DFT results

Mo2C [Pbcn], +1.5% biaxial strain in the (100) plane
functional: HISS
theoretical band gap: 0.00 eV
measured: unstrained Mo2C (Pbcn): band gap = 0 eV (a metal, no gap)

rhombohedral LaFCl2 [R3m], +0.5% axial strain in the [1-100] direction
functional: DFT-PBEsol
theoretical band gap: 4.13 eV

tetragonal RhAl2 [I4/mmm]
functional: DFT-PBEsol
theoretical band gap: 0.00 eV

trigonal Ag2InGaO4 [P-3m1]
functional: hybrid DFT (HSE06)
theoretical band gap: 1.76 eV

tetragonal Be8CoIrAl2 [P-4m2], at 3 gigapascals
functional: sX-LDA
remark: doubtful: the run may have ended in a false, metastable or unconverged electronic or spin state
theoretical band gap: 0.00 eV

tetragonal UCo5Si3 [P4/mmm], (001)-plane biaxial strain: +1.5%
functional: DFT-PBEsol
theoretical band gap: 0.00 eV

rhombohedral Mo3S5Se [R3]
functional: optB88-vdW
theoretical band gap: 0.52 eV

Ba2IrO4 [I4/mmm]
functional: BEEF-vdW
theoretical band gap: 0.00 eV
measured: Ba2IrO4 (I4/mmm): band gap = 0.11 eV (film, 295 K, optical absorption edge)

tetragonal CuInSn [P4mm], at 4 gigapascals
functional: SCAN
theoretical band gap: 0.00 eV

monoclinic Sr2AgTl [P21/m], in the Sr2AgAl lattice
functional: hybrid DFT (HSE06)
theoretical band gap: 0.00 eV

Hf3ZrS5Te3 [P3m1]
functional: rev-vdW-DF2
theoretical band gap: 0.00 eV

rhombohedral ordered In0.75Ga0.25Se [R3m]
functional: r2SCAN-L
theoretical band gap: 0.76 eV

tetragonal RbAlHf2O6 [P4/mmm]
functional: hybrid DFT (HSE06)
theoretical band gap: 3.97 eV

tetragonal TiO2 [I41/amd]
functional: PBE0
theoretical band gap: 5.70 eV
measured: TiO2 (phase not stated): band gap = 3.2 eV (pure)

RhBiSe [P213], at 6 GPa
functional: DFT (LDA)
theoretical band gap: 0.37 eV

rhombohedral CsCuF6 [R-3], (10-10)-plane biaxial strain: +0.5%
functional: AM05
theoretical band gap: 0.67 eV

COSe [R3m], on the lattice of COS
functional: PBEsol+D3(BJ)
theoretical band gap: 4.11 eV

tetragonal MnCoZn2 [I4/mmm], at 9 gigapascals
functional: DFT (r2SCAN)
theoretical band gap: 0.00 eV

triclinic BiSb3P4S4 [P1]
functional: B3PW91
theoretical band gap: 1.75 eV

HfSHCl [R3m]
functional: PBE0
theoretical band gap: 3.99 eV

monoclinic Fe2Co2Cu5Au3 [Cm]
functional: HISS
theoretical band gap: 0.00 eV

TaWS2Se2 [P-3m1]
functional: rVV10
theoretical band gap: 0.00 eV

cubic MnCo2Al [Fm-3m], (110)-plane biaxial strain: -1.6%
functional: DFT-PBEsol
theoretical band gap: 0.00 eV

monoclinic AuAsTe [C2/c]
functional: HISS
theoretical band gap: 1.18 eV